According to r2SCAN, InSc$_3$O$_6$ in #8 (with the lattice vectors of InGa$_3$O$_6$) has a calculated electronic band gap of 4.25 eV.

According to PBE, AlGe$_2$TaO$_6$ in #123 (P = 10 GPa) has a calculated electronic band gap of 1.26 eV.

According to revPBE, alpha-NiS has an average DOS within approximately ±0.2 eV of the Fermi level of 0.695 states/eV per atom and a mean carrier speed at the Fermi energy of 3.184 10⁵ m/s.

Experiment gives unstrained CuI (F-43m) a volume of 27.74 Å³/atom (diffraction). At the PET-MAD-S 1.6 (machine-learned potential) level, γ-CuI in F-43m (+1% biaxial strain in the (111) plane) shows a cell volume per atom of 27.5 Å3/atom.

Measurements on MgTe (P63mc) find a band gap of 3.49 eV (β, wurtzite, direct). At the LDA level, wurtzite MgTe in #186 (initial space group Cmc21) shows a calculated electronic band gap of 2.48 eV.

In experiments on Mg2Sn (Fm-3m), the Debye temperature is 240 K. At the r2SCAN level, antifluorite Mg$_2$Sn in #225 shows a longitudinal sound velocity v$_l$ (polycrystalline) of 5.111 km s⁻¹, a S-wave velocity of the polycrystalline material of 3.143 km s⁻¹ and a Θ$_D$ (elastic) of 349.3 K.

According to PET-MAD-S 1.6 (machine-learned potential), AuCu$_2$ in #139 (-0.5% [110] uniaxial strain) has a cell volume per atom of 13.5 Å3/atom.

At the SevenNet-l3i5 (machine-learned potential) level, Cs2TeBr3I3 in R3m shows a cell volume per atom of 46.0 Å3/atom.

According to r2SCAN, Zn$_3$SeTe$_2$ in #156 has an effective mass of electrons of 0.13 m_0.

At the vdW-DF-cx level, LaYSb$_2$ in #123 shows an average DOS within approximately ±0.2 eV of the Fermi level of 0.124 states/eV per atom.

According to GLLB-SC, Hf$_2$Zr$_2$S$_7$Se in #8 has an effective mass of electrons of 0.37 m_0.

At the PBE level, ordered Sc$_{0.5}$Al$_{0.5}$N in #156 (P = 4 GPa) shows a (V − V$_0$)/V$_0$ of -2.434 %.

According to SevenNet-l3i5 (machine-learned potential), Rb$_2$ScAgCl$_6$ in #123 has a cell volume per atom of 29.1 Å3/atom.

According to HSE06@PBE, LiAlH4 in I41/a (+1% uniaxial strain along [001]) has a calculated electronic band gap of 4.88 eV.

According to WC, HfTeF$_2$ in #123 (remark: doubtful: the gap is so narrow that the bands may be crossed or inverted) has a calculated lowest direct band-gap energy E$_{dir}$ of 0.166 eV.

At the PBEsol level, Ba$_2$ZrSnO$_6$ in #225 shows a lowest optical-branch frequency at the BZ center (negative for an imaginary mode) of 45.14 cm⁻¹.

At the PET-OMat-S (machine-learned potential) level, Pt$_5$Ni$_3$Ge$_2$Si$_6$ in #6 (+1.2% [100] uniaxial strain) shows an E$_{strain}$ of 0.651 meV atom⁻¹ and a σ (uniaxial, tension positive) of 1.180 GPa.

At the MACE-MPA-0 (machine-learned potential) level, CdB$_2$ZrO$_6$ in #148 (under biaxial strain of -1% in the (0001) plane) shows a cell volume per atom of 11.3 Å3/atom.

When unstrained ZnS (8-layer polytype, P63mc) is measured, the volume is 19.71 Å³/atom (diffraction). According to PBEsol, 8H-ZnS (under biaxial strain of -2% in the (0001) plane) has a cell volume per atom of 18.7 Å3/atom.

At the PBEsol level, HfGeSi$_2$O$_8$ in #44 (under biaxial strain of -2% in the (001) plane) shows a cell volume per atom of 9.3 Å3/atom.

At the GFN1-xTB (tight binding) level, ordered Si$_{2.5}$Ge$_{0.5}$N$_4$ in #6 (+1.5% [100] uniaxial strain) shows a calculated electronic band gap of 3.79 eV.

At the r2SCAN level, TiWAgCu$_2$ in #107 shows a calculated electronic band gap of 0.00 eV.

At the PBEsol level, ZrTiN$_2$O in #8 (P = 10 GPa) shows a cell volume per atom of 10.4 Å3/atom.

In experiments on unstrained HfO2 (P21/c), the volume is 11.53 Å³/atom (diffraction). At the PET-MAD-S 1.6 (machine-learned potential) level, HfO2 in P42/nmc (-2.4% biaxial strain in the (100) plane) shows a cell volume per atom of 10.8 Å3/atom.

According to PBEsol, VNi$_3$ in #139 (with the lattice vectors of VPd$_3$) has a net magnetic moment μ of 0.00 μB per atom.

Experiment gives SiO2 (P3221) at ambient pressure a volume of 13.03 Å³/atom (diffraction). According to PBE, β-cristobalite SiO$_2$ in #122 (P = 2.5 GPa) has a cell volume per atom of 14.2 Å3/atom.

At the PBE level, ordered Mg$_{0.75}$Hg$_{0.25}$O in #65 (remark: without LO-TO splitting) shows a highest phonon wavenumber at q = 0 (without LO–TO splitting) of 545 cm⁻¹.

According to HSE06@PBE, Be$_2$ZnCdO$_4$ in #6 (-0.5% [100] uniaxial strain) has a calculated lowest direct band-gap energy E$_{dir}$ of 3.075 eV.

At the AM05 level, Hf$_4$C$_3$N in #166 (biaxially strained by +1% in the (0001) plane, cell otherwise fixed) shows an average DOS within approximately ±0.2 eV of the Fermi level of 0.148 states/eV per atom.

At the PBEsol level, Mg$_3$Li$_2$Au in #164 (under biaxial strain of +0.75% in the (10$\bar{1}$0) plane) shows a cell volume per atom of 18.1 Å3/atom.

According to revPBE+D3, ordered Mg$_{0.75}$Zn$_{0.25}$O in #123 (remark: doubtful: it includes the strain energy of another functional's geometry) has a heat of formation of -2.33 eV/atom.

According to revPBE, Mg$_2$SnTiO$_6$ in #25 (remark: doubtful) has a harmonic mean of the directional hole effective masses of 1.783 m_0.